| formula | space group | method | result | expt. |
|---|---|---|---|---|
| YInSe3 | Cmc21 | HSE06 hybrid DFT | calculated minimum direct band gap 2.25 eV | - |
| Ga3AlN4 | Cm | HSE06 hybrid DFT | calculated minimum direct band gap 3.71 eV; calculated Eg^SOC 3.70 eV | Al0.25Ga0.75N (alloy): optical gap = 4.2 eV (film, nanostructure, 10 K, approximate absorption edge, waveguide layer in GaN quantum dot heterostructure, photoluminescence excitation); Ga3AlN4 (alloy, P63mc): band gap = 3.95 eV (film, 106 nm, 300 K, spectroscopic ellipsometry) |